Calculated properties

At the r²SCAN+rVV10 level, a random substitutional alloy of Ta0.25W0.75Se2 in P63/mmc, no. 194 shows a volume of 21.0 Å³ per atom. At the r²SCAN+rVV10 level, a random alloy of AgInTe1.8S0.2 in I-42d shows a volume of 32.4 Å³ per atom. According to r²SCAN, a random substitutional alloy of Cr0.25Ni0.75Si in P213, no. 198 has a volume of 11.3 Å³ per atom. According to r²SCAN, a random substitutional alloy of Sr1.5Ba1.5V2O8 in R-3m, no. 166 has a volume of 15.0 Å³ per atom. According to r²SCAN+rVV10, Bi6TeO12 in R-3, no. 148 has a volume of 15.3 Å³ per atom. At the r²SCAN level, gadolinium niobium oxide (Gd3NbO7) in C2221, no. 20 shows a volume of 13.8 Å³ per atom. According to r²SCAN+rVV10, rubidium plutonium iodide (Rb2PuI6) in P-1, no. 2 has a volume of 43.8 Å³ per atom. When SnS (Pnma) is measured, the volume is 24.19 Å³/atom (diffraction). According to r²SCAN+rVV10, beta-SnS in Cmcm has a volume of 23.9 Å³ per atom. At the r²SCAN level, a random substitutional alloy of ZnSe0.255S0.745 in F-43m, no. 216 shows a volume of 20.3 Å³ per atom. According to r²SCAN+rVV10, a random substitutional alloy of CuAlTe1.25S0.75 in I-42d, no. 122 has a volume of 23.4 Å³ per atom. According to r²SCAN+rVV10, a random alloy of Sr3Si0.375Ge0.625O in Pnma has a volume of 25.4 Å³ per atom. In experiments on CuGaSe2 (I-42d), the volume is 21.76 Å³/atom (293 K, diffraction). According to r²SCAN, chalcopyrite CuGaSe2 in I-42d has a volume of 21.8 Å³ per atom. At the r²SCAN level, a random substitutional alloy of Y0.762Hf0.238NiAl in P-62m, no. 189 shows a volume of 17.4 Å³ per atom. According to r²SCAN, Cu2HgSnSe2S2 in C2, no. 5 has a volume of 22.9 Å³ per atom. At the r²SCAN+rVV10 level, a random substitutional alloy of Sn0.952Pt0.048Se2 in P-3m1, no. 164 shows a volume of 26.1 Å³ per atom. According to r²SCAN, niobium vanadium oxide (Nb2VO6) in P42/mnm, no. 136 has a volume of 11.4 Å³ per atom.